DFT results

| compound | space group | case | method | volume [Å³ per atom] | experiment |
|---|---|---|---|---|---|
| C1 La1 Lu1 O1 | #160 | uniaxial strain ∥ [0001]: +1.5% | DFT-PBEsol | 16.1 | - |
| CsCl-type RuSi | - | - | MACE-MPA-0 (machine-learned potential) | 12.6 | - |
| Lu1 S2 Ta1 | #166 | - | DFT-PBE | 17.5 | - |
| Au1 Se2 Tl1 | #119 | (001) biaxial strain, ε = -0.5% | DFT-r2SCAN | 25.8 | - |
| CuCoTiO4 | Imma | - | PET-OMAD-S (machine-learned potential) | 9.8 | - |
| Ag1 O1 Rb1 | #129 | - | revPBE+D3(BJ) | 25.9 | Ag1 O1 Rb1 (I-4m2): volume 24.55 Å³/atom (diffraction) |
| Ge5 Sn1 | #119 | - | DFT-PBEsol | 24.7 | - |
| 1T-HfS₂ | - | (0001) biaxial strain, ε = -2% | PBE+D3(BJ) | 20.9 | - |
| Fe1 H4 Ni1 | #65 | - | DFT-r2SCAN | 6.7 | - |
| In1 O1 Pr3 | #221 | - | DFT-PBEsol | 22.6 | volume 24.73 Å³/atom (120 K, diffraction) |
| V6O7F5 | C2 | - | PET-OMat-S (machine-learned potential) | 11.4 | - |
| Al1 Au1 O2 | #166 | - | DFT-PBEsol | 11.1 | - |